DFT results

Calculations on NaGaS2 (I-42d) with r2SCAN meta-GGA yield an average volume per atom of 23 Å³ per atom. With r2SCAN meta-GGA, we obtain for rock-salt MnTe (Fm-3m) an average volume per atom of 25 Å³ per atom. As measured, MnTe (Fm-3m) has a volume of 26.73 Å³/atom (diffraction).